First-principles data

According to GGA-PBEsol, polydymite (trinickel tetrasulfide) (under biaxial strain of -2.4% in the (001) plane) has an average volume per atom of 14 Å^3/atom. Experiment gives unstrained Ni3S4 (Fd-3m) a volume of 16.05 Å³/atom (diffraction).
At the SevenNet-0 (machine-learned potential) level, SiGe (space group Imm2) (-1% biaxial strain in the (001) plane) shows an average volume per atom of 22 Å^3/atom.